DFT results

[PBEsol] Rh (space group #194): volume = 13.5 A^3/atom [measured: Rh (Fm-3m): volume 13.75 Å³/atom (diffraction)]
[MEAM (force field)] Pt7Ni2 (space group #162): Voigt–Reuss–Hill shear modulus = 68.89 GPa, Hill Young's modulus EH = 190.2 GPa, single-crystal elastic constant C11 = 377.5 GPa, single-crystal elastic constant C12 = 223.8 GPa, single-crystal elastic constant C13 = 208.0 GPa, single-crystal elastic constant C33 = 358.1 GPa
[HSE06] KMg4Sb3 (space group R-3m): volume = 30.6 A^3/atom
[PBEsol] CdIn2SnO6 (space group R-3): single-crystal elastic constant C33 = 186.3 GPa, single-crystal elastic constant C44 = 46.19 GPa, Poisson's ratio (Voigt–Reuss–Hill average) = 0.315, longitudinal wave speed cL in a polycrystal = 5.503 km/s, polycrystalline shear wave velocity = 2.858 km/s, ΘD (elastic) = 400.2 K
[LDA] Hf2MoN (space group Immm): volume = 15.3 A^3/atom
[r²SCAN+rVV10] 2H-VS2 (space group #194): net magnetization = 0.33 Bohr magnetons per atom
[PBEsol] Au2CaSnS3Te (space group #8) (remark: without LO-TO splitting): highest-frequency Γ mode without LO–TO splitting = 352 cm^-1
[r2SCAN] In4NSb2As (space group #25): mass per unit volume = 5.942 g cm⁻³, mean NN distance = 2.470 Å, lattice constant a = 4.265 Å, unit-cell edge length b = 8.669 Å, c = 5.983 Å, mean As–neighbor distance (4 nearest neighbors) = 2.701 Å